DFT results

Measurements on V3Pb (Pm-3n) find a volume of 15.04 Å³/atom (diffraction). According to SevenNet-0 (machine-learned potential), A15 V3Pb (Pm-3n) has a mean atomic volume of 15.9 Å^3/atom.
According to DFT-LDA, BC2N (Pmm2) (+4.5% [010] uniaxial strain, lateral dimensions fixed) has an elastic strain energy of 31.33 meV/atom and a uniaxial stress σ (positive in tension) of 36.58 GPa.
Experiment gives unstrained Sb2Se3 (Pnma) a band gap of 1.2 eV (300 K). According to DFT-LDA, Sb2Se3 (Pnma) (biaxial ε∥ = -2%, (100) plane) (remark: doubtful: the k-points may have missed a band edge, or a crossing of bands) has a theoretical bandgap of 0.48 eV.
According to PW91, ordered LiCl0.8Br0.2 (I4/mmm) has a theoretical lowest direct bandgap of 5.841 eV.
According to PET-MAD-S 1.6 (machine-learned potential), Ba2Ta2O7 (Imma) (+2.25% biaxial strain parallel to (010), zero out-of-plane strain) has an elastic strain energy of 15.05 meV/atom and an average of the two in-plane principal stresses (tension taken as positive) of 6.912 GPa.
At the r²SCAN+rVV10 level, willemite-II Si3N4 (I-43d) (+3% biaxial strain in the (001) plane, other dimensions held) shows an elastic strain energy of 31.53 meV/atom and an average of the two in-plane principal stresses (tension taken as positive) of 16.77 GPa.
According to DFT-LDA, ordered WSe1.25Te0.75 (P3m1) (-1.5% [1-100] uniaxial strain, lateral dimensions fixed) (remark: doubtful) has an effective mass of electrons of 0.43 m0.
Experimentally, Fe2B (I4/mcm) has a density of 7.43 g/cm³ and a = 5.11 Å (tetragonal). According to GGA-PBEsol, Fe2B (I4/mcm) has a D_calc of 7.865 g cm⁻³, a mean distance to the closest neighbouring atom of 2.115 Å, a lattice parameter a of 4.988 Å, a unit-cell edge length c of 4.159 Å and a ⟨dNN⟩ (Fe site, 15-fold coordination) of 2.454 Å.
At the vdW-DF-cx level, Ti3Se4 (C2/m) ([001], [010] shear strain component = +1.5%) shows a density of states N(E) averaged over approximately EF ± 0.2 eV of 0.922 states/eV per atom, a spin polarization P close to the Fermi level of 33.75 % and a maximum site-projected spin moment of 0.745 μ_B.
According to GGA-PBEsol, Fe3CoPdNi (Cm) (under uniaxial strain of -1.2% in the [001] direction) has a lattice parameter a of 7.965 Å, a cell parameter along the b axis of 3.642 Å, a unit-cell edge length c of 5.025 Å, a D_calc of 9.355 g cm⁻³, a mean distance to the closest neighbouring atom of 2.457 Å and a shortest bond length from Ni to its first coordination sphere of 2.443 Å.
According to GGA-PBEsol, IrCu (P-6m2) (-2.25% [1-100] uniaxial strain, lateral dimensions fixed) has a mean distance to the closest neighbouring atom of 2.610 Å, a shortest bond length from Cu to its first coordination sphere of 2.610 Å and a longest Cu–X distance (X = first-shell neighbor) of 2.655 Å.
At the EAM (force field) level, hcp Ru (P63/mmc) shows a lowest optical phonon frequency at Γ (imaginary shown as negative) of 159.4 cm⁻¹.
According to DFT-LDA, Mn2GaAl2Pb (P4mm) (keeping the Mn2GaAl2Ge lattice) has a total magnetic moment per atom of 0.62 μ_B/atom.
As measured, MnZn3 (α) has an ordered moment of 2.5 μB (for Mn, neutron diffraction). According to WC, MnZn3 (P4/mmm) has a density of states N(E) averaged over approximately EF ± 0.4 eV of 0.436 states/eV per atom and a maximum site-projected spin moment of 2.862 μ_B.
At the SevenNet-l3i5+D3(BJ) (machine-learned potential) level, Ba2ZrSnO6 (P4/mmm) (under uniaxial strain of +0.5% in the [100] direction) shows an elastic strain energy of 0.291 meV/atom and a uniaxial stress σ (positive in tension) of 1.245 GPa.
According to PET-OMat-S (machine-learned potential), Ca2FeNiO6 (P4/mmm) has a modulus of rigidity (Hill average) of 62.05 GPa, an aggregate Young's modulus Y (VRH) of 158.8 GPa, a second-order elastic constant C11 of 229.4 GPa, a second-order elastic constant C12 of 67.00 GPa, a second-order elastic constant C13 of 67.90 GPa and a second-order elastic constant C33 of 218.7 GPa.
According to PET-OMat-S (machine-learned potential), Cs2Cd3N2S (P6/mmm) has a formation energy from the elements of 0.18 eV/atom.
At the rev-vdW-DF2 level, HgZnTe2 (R3m) (+4.5% shear strain between [1-100] and [0001]) shows an elastic strain energy of 2.568 meV/atom and a shear stress of 0.568 GPa.
According to GGA-PBE, Cs6OBr4 (R-3c) has a mean atomic volume of 45.6 Å^3/atom.
At the GLLB-SC level, ordered Ge0.25Si0.75O2 (P2/m) (+2% biaxial strain parallel to (001), zero out-of-plane strain) shows an effective mass of electrons of 0.46 m0.
At the rSCAN level, TaRuC2 (P-6) shows a density of states N(E) averaged over approximately EF ± 0.4 eV of 0.436 states/eV per atom.
According to AM05, ordered Hf0.5Ti0.5Sn0.5Si0.5O4 (Pmmm) has a hole effective mass (harmonic mean over directions) of 2.196 m0.
As measured, Na2O (Fm-3m) has a volume of 14.25 Å³/atom (diffraction). According to r²SCAN, Na2O (P63/mmc) has a mean atomic volume of 12.7 Å^3/atom.
According to HSE06@PBE, spinel MgGa2O4 has a theoretical bandgap of 4.70 eV.